Simulation summary

Within PBEsol, D0a TaNi3 is found to have an average DOS within approximately ±0.2 eV of the Fermi level of 0.636 states/eV per atom. Within PBEsol, a substitutional Zr impurity at the Ti site (Zr_Ti) in antiferrodistortive strontium titanate (substituted fraction x = 1/8) (remark: doubtful) is found to have a substitution energy of -0.31 eV. Within PBE, a (010) slab of SrZrAl2Ge2 in Imm2 (film thickness 8.5 Å) is found to have an average DOS within approximately ±0.2 eV of the Fermi level of 0.470 states/eV per atom. A neutral missing Ge atom (v_Ge) (site 4 of 4) in SnSi3Ge4 in P3m1 (32 atoms/cell) was studied in LAK, where its average DOS within approximately ±0.4 eV of the Fermi level equals 0.177 states/eV per atom. Within r2SCAN, a (010) slab of niobium pentoxide in Pmmn (film thickness 6.4 Å) is found to have an IP of 6.09 eV. Experiment gives Nb2O5 (phase not stated) an ionisation energy of 7.79 eV. A substitutional In impurity at the Si site (In_Si) (site 2 of 2) in HfZrSi2O8 in I-4m2 (substituted fraction x = 1/6) was studied in r2SCAN0, where its computed widest band gap in the vicinity of the Fermi level equals 6.236 eV, its computed energy gap between occupied and unoccupied states equals 0.000 eV, its cell spin magnetic moment equals 1 μ_B and its max. atomic spin moment m_s equals 0.217 μ_B. Within r2SCAN, a substitutional Br impurity at the P site (Br_P) in Nb2CP in P6_3/mmc (substituted fraction x = 1/8) is found to have an average DOS within approximately ±0.4 eV of the Fermi level of 0.364 states/eV per atom. Within PBE, a (001) slab of germanium (5.8 Å thick hydrogen-passivated film) is found to have a surface energy referenced to the bulk and molecular H2 of 0.600 J m⁻². HfZrN2Cl2 in R3m was studied in r2SCAN+rVV10, where its computed bandgap equals 2.21 eV. A substitutional P impurity at the O site (P_O) (site 2 of 2) in tin dioxide in Cmmm (12.5% P doping, -2.4% biaxial strain in the (110) plane) was studied in PBE+D3, where its computed widest band gap in the vicinity of the Fermi level equals 0.473 eV and its computed energy gap between occupied and unoccupied states equals 0.000 eV. Experimentally, undoped SnO2 (tetragonal, P42/mnm) has a band gap of 3.6 eV. Ta2NbMoC3 in Pm was studied in r2SCAN, where its E_f equals -0.51 eV atom⁻¹. A neutral missing Si atom (v_Si) in wurtzite silicon carbide (36-atom simulation cell, Si-rich chemical potentials) was studied in r2SCAN (remark: doubtful: it includes the strain energy of another functional's geometry), where its E_f equals 8.03 eV. CdZn5O6 in P3m1 was studied in HSE06, where its computed bandgap equals 1.71 eV. A (010) slab of In3AlGaN2As3 in Cm (film thickness 7.8 Å) was studied in PBE, where its average distance from each atom to its closest neighbor equals 2.165 angstrom, its film thickness measured between the outermost atomic centers equals 7.178 angstrom and its min. internuclear distance equals 1.802 angstrom. Ca2ScVO6 in I4/m was studied in PBE, where its D_calc equals 3.861 g/cm³, its average distance from each atom to its closest neighbor equals 2.015 angstrom, its unit cell dimension a equals 5.444 angstrom, its unit cell dimension c equals 7.894 angstrom and its mean nearest-neighbour (NN) distance of calcium for a coordination number of 12 equals 2.762 angstrom. Sn substituting for Ni in pyrite-type NiS2 in Pa-3 (1 in 8) was studied in PBE, where its average DOS within approximately ±0.4 eV of the Fermi level equals 0.681 states/eV per atom. Within LDA, a nanosheet of ε-gallium selenide (2 layers thick) is found to have an IP of 5.62 eV. Experimentally, GaSe (P-6m2) has an ionisation energy of 5.4 eV (ultraviolet photoemission in ultrahigh vacuum). Within MACE-MPA-0 (machine-learned potential), lanthanum yttrium sulfide in P3m1 is found to have an E_f of -2.05 eV atom⁻¹. A sheet of InS was studied in PBEsol, where its electron affinity (EA) equals 4.61 eV. Within TPSS, CaMoO4 in I41/amd (remark: doubtful) is found to have a directionally averaged hole effective mass (harmonic mean) of 7.928 m_e. MgZnCl4 in Pc was studied in PBEsol, where its enthalpy of mixing ΔH_mix from the Pna21 end members ZnCl2 and MgCl2 equals 1.099 meV atom⁻¹. Zn substituting for Ga in GaAlB2N4 in P3m1 (1 in 4) was studied in PBEsol, where its computed energy gap between occupied and unoccupied states equals 0.000 eV. Within PBEsol, Sn substituting for Ga in a sheet of GaAlO3 (1 in 7) is found to have a unit cell dimension a of 3.002 angstrom, a separation of the outermost nuclei along the surface normal of 4.543 angstrom, a mean dopant-site bond length (CN = 4) of 2.042 angstrom and an areal strain based on area per atom of 1.925 %. Within PBEsol, a nanosheet of In3AlGa2Se6 (remark: doubtful) is found to have an IP of 5.99 eV. Within MACE-MPA-0+D3(BJ) (machine-learned potential), hafnium germanate in Cmmm is found to have a bulk modulus B of 202 GPa. In the lab, HfGeO4 (I41/a) shows a bulk modulus of 242 GPa (high-pressure angle-dispersive powder X-ray diffraction). A substitutional N impurity at the O site (N_O) (next to 1 Cr and 2 Nb) in chromium niobate in I-4m2 (25% N-doped) was studied in HSE06, where its cell spin magnetic moment equals 2 μ_B and its max. atomic spin moment m_s equals 2.296 μ_B. A substitutional Pb impurity at the In site (Pb_In) in PrPt4In in F-43m (substituted fraction x = 1/4) was studied in PET-OMat-S (machine-learned potential), where its substitution energy equals 0.63 eV. TaMo2SbN2 in P4mm was studied in PBE, where its average DOS within approximately ±0.2 eV of the Fermi level equals 0.439 states/eV per atom. Within PBE, TeSe5 in P1 (remark: doubtful: it relaxed to a cell whose proportions differ from the given one's by over 8%) is found to have a volume per atom of 30.2 Å^3/atom. Within r2SCAN+rVV10, Pb substituting for In in a sheet of InGaSe2 (1 in 8) (remark: doubtful: it includes the strain energy of another functional's geometry) is found to have a substitution energy of 1.40 eV. ZrTi2Si3O12 in P1 was studied in r2SCAN (remark: doubtful: it includes the strain energy of another functional's geometry), where its E_f equals -3.16 eV atom⁻¹. B1 zinc oxide was studied in LDA, where its volume per atom equals 9.4 Å^3/atom. Experimentally, ZnO (P63mc) has a volume of 11.90 Å³/atom (298 K, diffraction).